At the LAK level, Cs3As in P63cm shows a calculated E_g (direct) of 0.29 eV. At the DFT-HSE06 level, alpha-FeP4 in P21/c, monoclinic (at the r2SCAN geometry) shows a calculated E_g (direct) of 2.15 eV. Experimentally, FeP4 (P21/c) has a band gap of 0.32 eV (monoclinic, 300 K, thermal gap, twice the resistivity activation energy, resistivity vs temperature). According to r²SCAN0, IrSe2 in Pnma, orthorhombic has a calculated E_g (direct) of 1.94 eV. According to PBEsol-1/2, HoNiSb in F-43m, cubic (at the r2SCAN geometry) (remark: 4f levels left out) has a calculated E_g (direct) of 1.42 eV. According to B3LYP, NaBaP3O9 in P212121 (on the r2SCAN structure) has a calculated E_g (direct) of 7.74 eV. According to LAK, 9R-BaRuO3 in R-3m has a calculated E_g (direct) of 0.30 eV. According to B3LYP, inverse spinel MgFe2O4 in Imma, orthorhombic has a calculated E_g (direct) of 3.04 eV. At the HSE06+D3 level, Na2MnGe2Se6 in I4/mcm, tetragonal (remark: D3 may have made this false) shows a calculated E_g (direct) of 2.41 eV. At the PBE0 level, YCl3 in C2/m, monoclinic shows a calculated E_g (direct) of 7.29 eV. According to rev-vdW-DF2, KI in Fm-3m, cubic has a calculated E_g (direct) of 3.85 eV. In experiments on KI (Fm-3m), the band gap is 6.0 eV (rocksalt). At the CAM-B3LYP level, CaTaO2N in Pmc21, orthorhombic (at the r2SCAN geometry) shows a calculated E_g (direct) of 5.56 eV. As measured, CaTaO2N (perovskite, Pnma) has a band gap of 2.4 eV. At the optB86b-vdW level, scheelite-type SrMoO4 shows a calculated E_g (direct) of 3.67 eV. According to optB86b-vdW, K4Ge(P2S6)2 in C2/c, monoclinic has a calculated E_g (direct) of 1.97 eV. According to DFT-r2SCAN, monazite-type SrCrO4 has a calculated E_g (direct) of 3.14 eV. At the r²SCAN0 level, chalcopyrite AgAlS2 in I-42d shows a calculated E_g (direct) of 4.25 eV. Measurements on it find a band gap of 3.13 eV (single crystal, room-temperature gap). At the r²SCANh level, InI in Cmcm, orthorhombic (structure relaxed with r2SCAN+rVV10) shows a calculated E_g (direct) of 1.82 eV.